spinel MgV2O4 [Fd-3m], -0.8% uniaxial strain along [001] | r2SCAN+rVV10 (remark: not the ground state) | V/N: 10.5 Å3/atom; vs experimental value: unstrained MgV2O4 (Fd-3m): volume 10.66 Å³/atom (diffraction)
TaSb4 [C2/c] | rMS-RPBEl | calculated band gap Eg: 0.00 eV
MnO3Si [R-3], (0001)-plane biaxial strain: +1.6%, cell clamped out of plane | MACE-MPA-0 (machine-learned potential) (remark: without LO-TO splitting) | maximum zone-center phonon frequency (no LO-TO splitting): 717 cm^-1
Al2AsBi3Ga2 [P3m1] | PET-OMat-S (machine-learned potential) | C44: 19.12 GPa | Poisson's ratio νH in the Hill approximation: 0.261 | polycrystalline P-wave velocity: 3.409 km s⁻¹ | isotropic aggregate VS: 1.938 km s⁻¹ | θD from elastic constants: 203.7 K
AgAu2TeSe3Br [Cm] | DFT-PBEsol | average electron effective mass: 0.24 m_0
δ-NOTa, -1.5% (001) biaxial strain | DFT (r2SCAN) | V/N: 13.0 Å3/atom; vs experimental value: unstrained NOTa (P21/c): volume 10.76 Å³/atom (diffraction)
cobalt telluride (CoTe) [P63/mmc] | DFT-PBEsol | DOS within ~0.2 eV of EF: 0.774 states/eV per atom | average Fermi velocity: 3.664 10⁵ m/s | G_Hill: 59.09 GPa | Hill Young's modulus EH: 154.8 GPa | C11: 219.8 GPa | C12: 99.67 GPa
CaCoOS [Cmc21] | DFT (r2SCAN) | net magnetization: 0.00 μB per atom
zirconium chromium nitride (ZrCrN) [P4/nmm] | HISS | calculated band gap Eg: 0.00 eV
Au-Cu-Zn compound AuCu2Zn [P4/mmm] | hybrid DFT (HSE06) (remark: without LO-TO splitting) | maximum zone-center phonon frequency (no LO-TO splitting): 191 cm^-1
silver bismuth telluride (Ag3BiTe4) [I4/mmm], lattice parameters set to In3BiTe4 values | DFT (r2SCAN) | mean NN distance: 3.153 Å | mean distance between the silver site and the 6 closest atoms: 3.163 Å
Au-Zn compound AuZn [P213] | PET-MAD-S 1.6 (machine-learned potential) | V/N: 15.9 Å3/atom; vs experimental value: AuZn (Pm-3m): volume 15.48 Å³/atom (diffraction)